1. Mg4Ga2O7 (magnesium gallium oxide) (space group P6_3/mmc), at p = 8 GPa: PBEsol volume 10.7 Å³/atom
2. Ag2Ge2O3 (space group R-3m): HSE06@PBE calculated direct band gap 2.263 eV
3. Ga2AlN3 (gallium aluminum nitride) (space group P3m1): PBEsol bulk modulus K 193 GPa
4. Pb3STe2 (space group I4/mmm): MACE-MPA-0 (machine-learned potential) (remark: without LO-TO splitting) highest Γ-point phonon frequency 187 cm-1
5. AlTaO4 (aluminum tantalum oxide) (space group C2/m): PBEsol m_e* 1.20 m_e
6. NiPd (space group R-3m), on the lattice of NiFe: PBEsol calculated band gap 0.00 eV
7. SSe2Sn2Te, two-dimensional crystal, under an in-plane biaxial strain of +1.5%: MACE-MPA-0 (machine-learned potential) E(ε) − E(0) 3.950 meV per atom, mean normal membrane stress (tension positive) 0.929 N/m
8. Zr5Al2C3 (zirconium aluminum carbide) (space group R-3m), +1.5% [11-20] uniaxial strain: r2SCAN lattice parameter c 51.61 Å, density 5.425 g/cc, average nearest-neighbor distance ⟨d_NN⟩ 2.438 Å, shortest Zr–neighbor distance in the first coordination shell 2.252 Å, maximum first-shell bond length around zirconium 2.402 Å, mean lateral strain ε_lat -0.297 %
9. ordered Al2S1.5Se1.5 (space group P2/m), under uniaxial strain of +1.5% in the [100] direction, other dimensions fixed: PBEsol+D3(BJ) (remark: doubtful) direction-averaged hole mass m_h (harmonic mean) 0.488 m_e
10. tetragonal O3SrZr, -3% [110] uniaxial strain: PBE mean lateral strain ε_lat 0.575 %
11. WHfTe4 (tungsten hafnium telluride), two-dimensional crystal, at the lattice parameters of WMoTe4: PBE density of states within about 0.2 eV of the Fermi energy 0.726 states/eV per atom
12. Cs4S4Se (space group P-43m), (111) plane strained biaxially by +1.5%: PET-MAD-S 1.6 (machine-learned potential) volume 38.4 Å³/atom
13. Ga2AlP3 (gallium aluminum phosphide) (space group Cmc2_1), Cmc21-ordered, unlike-pair fraction 44%: GFN1-xTB (tight binding) volume 22.1 Å³/atom
14. rock-salt NbC (space group Fm-3m): PBE DOS(E_F) 0.376 states/eV per atom, ⟨v_F⟩ 7.993 10⁵ m/s
15. Ge5Si (space group P3m1), (11-20) plane strained biaxially by +1.5%: GFN1-xTB (tight binding) lowest q = 0 optical phonon frequency ν_opt (minus sign if imaginary) 49.78 cm-1
16. InAlO3 (indium aluminum oxide) (space group C2/m): optB88-vdW (remark: doubtful) direction-averaged hole mass m_h (harmonic mean) 0.899 m_e
17. CsCl-type AlRu: PBEsol density of states within about 0.2 eV of the Fermi energy 0.781 states/eV per atom, ⟨v_F⟩ 5.641 10⁵ m/s, VRH shear modulus G 114.8 GPa, Young's modulus E in the Hill approximation 293.1 GPa, elastic constant C11 337.1 GPa, elastic constant C12 159.5 GPa [lab value: shear modulus 106 GPa (polycrystal, experimental column of Table 8), Young's modulus 271 GPa (polycrystal, experimental column of Table 8)]
18. cubic O3W, (110) plane strained biaxially by +2%, remaining dimensions unchanged: PBEsol (remark: without LO-TO splitting) highest Γ-point phonon frequency 548 cm-1
19. In2ScAlN4 (indium scandium aluminum nitride) (space group Cm): RPBE m_e* 0.18 m_e
20. Th5Sb3 (space group P63/mcm), at 4 GPa: AM05 density of states within about 0.4 eV of the Fermi energy 1.083 states/eV per atom
21. Sc3BiO6 (space group R-3), R3 order with 12% unlike pairs: PBEsol density 5.829 g/cc, average nearest-neighbor distance ⟨d_NN⟩ 2.086 Å, cell length a 5.492 Å, lattice parameter c 28.78 Å
22. MgZn3S4 (space group Pmm2), +2% biaxial strain in the (001) plane: PBE calculated band gap 2.12 eV [lab value: Zn0.75Mg0.25S (alloy, P63mc): band gap 3.95 eV (film, 300 K, optical transmission)]
23. tetragonal BaO3Ti (space group P4mm), (100) plane strained biaxially by +1.6%: PET-OMAD-S (machine-learned potential) (remark: without LO-TO splitting) highest Γ-point phonon frequency 546 cm-1 [lab value: unstrained BaO3Ti (P4mm): highest zone-centre phonon 515 cm⁻¹ (single crystal, Raman)]
24. diamond-cubic Ge: PBE volume 24.0 Å³/atom [lab value: volume 22.63 Å³/atom (298 K, diffraction)]
25. wurtzite InP: PBEsol direction-averaged hole mass m_h (harmonic mean) 0.145 m_e, VRH shear modulus G 31.91 GPa, Young's modulus E in the Hill approximation 82.57 GPa, elastic constant C11 113.0 GPa, elastic constant C12 48.96 GPa [lab value: InP (F-43m): shear modulus 33 GPa, Young's modulus 95 GPa (polycrystal); InP (P63mc): hole mass 0.25 m_e (nanostructure, in the basal plane, magneto-photoluminescence up to 29 T)]
26. ordered AlP0.8As0.2 (space group I-4): LDA direction-averaged hole mass m_h (harmonic mean) 0.318 m_e
27. Al6As5P (space group Cm): PBEsol calculated band gap 1.31 eV
28. MoS2Se6W3 (space group Pm), +4.5% [010] uniaxial strain: optB88-vdW calculated direct band gap 1.143 eV
29. MgSn3O4 (magnesium tin oxide) (space group P4mm): r2SCAN calculated band gap 1.20 eV
30. LaAgPb5 intermetallic (space group P4/mmm): PBEsol+SOC density of states within about 0.2 eV of the Fermi energy 0.444 states/eV per atom
31. antifluorite Li2Te: revPBE+D3 volume 22.0 Å³/atom [lab value: volume 22.93 Å³/atom (diffraction)]
32. OsMnCoSi (space group F-43m): PBEsol calculated band gap 0.00 eV